Simulation summary

## Nb2Ni2Zn3 in C2/m, +1% uniaxial strain along [010]
DFT (PBEsol) results
volume: 13.8 Å³/atom

## ZnGa2GeO6 in R3
sX-LDA results
volume: 9.3 Å³/atom

## TaSi3C4 in Amm2, 6 GPa
BEEF-vdW results
volume: 11.2 Å³/atom

## barium strontium oxide (BaSrO2) in P4/mmm
MACE-MPA-0 (machine-learned potential) results
volume: 19.8 Å³/atom

## Pt3RhCo6 intermetallic in P3m1
DFT (PBEsol) results
volume: 12.5 Å³/atom

## indium iridium oxide (In3IrO6) in R-3
MACE-MPA-0 (machine-learned potential) results
volume: 13.0 Å³/atom

## sodium lithium zinc telluride (NaLiZnTe2) in P3m1, (0001)-plane biaxial strain: -1.5%
hybrid DFT (HSE06) results
volume: 25.9 Å³/atom

## Zn2SiO4-V, (001)-plane biaxial strain: -3%
DFT (PBEsol) results
volume: 9.7 Å³/atom
lab value: unstrained Zn2SiO4 (Imma): volume 9.90 Å³/atom (diffraction)

## V2GaC MAX phase, +1% axial strain in the [1-100] direction
PET-MAD-S 1.6 (machine-learned potential) results
volume: 11.8 Å³/atom

## CF4 in C2/c
DFT (LDA) results
volume: 10.2 Å³/atom
lab value: volume 13.28 Å³/atom (diffraction)

## Ti12FeCo3 in C2/m
DFT (r2SCAN) results
volume: 14.8 Å³/atom

## VGe in P213
r2SCAN+SOC results
volume: 14.2 Å³/atom

## chalcopyrite CuAlSe2, -0.5% axial strain in the [001] direction
DFT (PBEsol) results
volume: 21.3 Å³/atom
lab value: unstrained CuAlSe2 (I-42d): volume 21.54 Å³/atom (diffraction)

## Al4N2PAs in R3m, (11-20)-plane biaxial strain: +1.2%
DFT (r2SCAN) results
volume: 15.7 Å³/atom

## L10 PtFe in P4/mmm, (001)-plane biaxial strain: -0.8%
optB88-vdW results
remark: not the ground state
volume: 13.9 Å³/atom
lab value: unstrained PtFe (P4/mmm): volume 13.80 Å³/atom (diffraction)

## rubidium silver gold selenide (RbAg2AuSe2) in C2/m
DFT (PBEsol) results
volume: 29.2 Å³/atom

## Nb2SSeTe2 in P3m1, +1% biaxial strain in the (0001) plane
r2SCAN+rVV10 results
volume: 24.7 Å³/atom

## C20H18 in C2, (001)-plane biaxial strain: +1.2%
r2SCAN+rVV10 results
volume: 8.7 Å³/atom
lab value: unstrained C20H18 (C2): volume 9.16 Å³/atom (130 K, diffraction)

## gold rhodium oxide (AuRhO2) in P63/mmc
N12 results
volume: 12.6 Å³/atom

## BaSrTiRuO6 in F-43m
hybrid DFT (HSE06) results
volume: 12.2 Å³/atom

## Heusler TaCo2Al, (001)-plane biaxial strain: -1%
EAM (force field) results
volume: 13.8 Å³/atom

## Fe2Pd3Ni3 in Pmmm, -1% biaxial strain in the (001) plane
DFT (LDA) results
volume: 11.9 Å³/atom

## hafnium zirconium vanadium sulfide (HfZr2VS8) in C222
WC results
volume: 21.4 Å³/atom

## Cd7STe6 in R3m
Stillinger-Weber (force field) results
volume: 32.6 Å³/atom

## Pt4Rh2NiAl7 intermetallic in C2/m
hybrid DFT (HSE06) results
volume: 13.7 Å³/atom

## PbFCl-type GdOCl, +1.5% axial strain in the [001] direction
DFT (r2SCAN) results
volume: 17.5 Å³/atom

## AgZn5 intermetallic in P4/mmm
DFT (r2SCAN) results
volume: 14.7 Å³/atom

## Nb6C5S in P-31m
SevenNet-0 (machine-learned potential) results
volume: 12.4 Å³/atom

## Ga3AlPAs3 in Pmm2, +3% axial strain in the [100] direction
SCAN results
volume: 22.5 Å³/atom

## zinc arsenide (Zn3As2) in R-3c
vdW-DF2 results
volume: 21.6 Å³/atom
lab value: Zn3As2 (Pn-3m): volume 19.61 Å³/atom (diffraction)

## potassium scandium thallium chloride (K2ScTlCl6) in R3, R3 chemical order, 20% hetero-pairs
DFT (PBEsol) results
volume: 30.4 Å³/atom

## magnesium palladium oxide (MgPd2O3) in C2/m
DFT (r2SCAN) results
volume: 11.1 Å³/atom